[r2SCAN+D3(BJ)] CSe₂ (No. 205): ΔE_f = 0.66 eV atom⁻¹
[SevenNet-0 (machine-learned potential)] rutile SnO2 (P42/mnm): VRH shear modulus G = 77.36 GPa, Young's modulus (Voigt–Reuss–Hill average) = 201.2 GPa, energy per atom referenced to the Pbca structure = -50.50 meV per atom, ν_VRH = 0.300, speed of sound (longitudinal, polycrystalline) = 6.397 km/s, polycrystalline transverse sound velocity = 3.418 km/s; vs measured: shear modulus = 101.8 GPa (rutile), Young's modulus = 236 GPa (298 K), Poisson's ratio = 0.29 (single crystal, Voigt-Reuss-Hill average of ultrasonic elastic constants), longitudinal speed of sound = 7.046 km/s (single crystal, Voigt-Reuss-Hill average of ultrasonic elastic constants), transverse speed of sound = 3.84 km/s (rutile)